Calculated properties

2H-WS2 in P63/mmc by vdW-DF-C09 (remark: without LO-TO splitting) => top zone-centre optical mode 436 1/cm; vs lab value: highest zone-centre phonon 438.3 cm⁻¹ (powder, 300 K, infrared reflectance)
C1 Si1 Ta1 in P3$_{2}$12 by PET-OMat-S (machine-learned potential) (remark: without LO-TO splitting) => top zone-centre optical mode 508 1/cm
BaB6 in Pm-3m by DFT-r2SCAN (remark: without LO-TO splitting) => top zone-centre optical mode 1106 1/cm
AgSn in Pm-3m by MACE-MPA-0 (machine-learned potential) (remark: without LO-TO splitting) => top zone-centre optical mode 70 1/cm
Ti3Al in P63/mmc, -1.5% biaxial strain in the (0001) plane by MACE-MPA-0 (machine-learned potential) (remark: without LO-TO splitting) => top zone-centre optical mode 271 1/cm
In1 O8 Si2 V1 in I$\bar{4}$m2 by SevenNet-l3i5 (machine-learned potential) (remark: without LO-TO splitting) => top zone-centre optical mode 998 1/cm
N1 Ti1, at the lattice parameters of ScN by DFT-PBE (remark: without LO-TO splitting) => top zone-centre optical mode 310 1/cm
α-LiH2N in I-4, -4.5% biaxial strain in the (110) plane by DFT-r2SCAN (remark: without LO-TO splitting) => top zone-centre optical mode 3530 1/cm; vs lab value: unstrained LiH2N (I-4): highest zone-centre phonon 3332 cm⁻¹ (asymmetric N-H stretch)